{"formula": "Ba2ZrTiO6", "sg": "P4/mmm, tetragonal", "case": "ε_[110] = -1.2%, uniaxial", "xc": "DFT-PBE", "calculated band gap [eV]": 1.81, "lab value": "unstrained Ba2ZrTiO6 (alloy, Pm-3m): band gap 3.3 eV (diffuse reflectance)"}
{"formula": "TaZrSi2", "sg": "R-3m", "case": "+2% biaxial strain in the (0001) plane", "xc": "WC", "calculated band gap [eV]": 0.00}
{"formula": "cubic K2SnBr6", "sg": "Fm-3m", "case": "+1.6% biaxial strain in the (001) plane, other dimensions held", "xc": "PBE0@PBE", "calculated band gap [eV]": 3.05}
{"formula": "rhombohedral Sb", "case": "+1.5% [11-20] uniaxial strain, lateral dimensions fixed", "xc": "DFT-r2SCAN", "calculated band gap [eV]": 0.00, "lab value": "unstrained Sb (amorphous): band gap 0.1 eV"}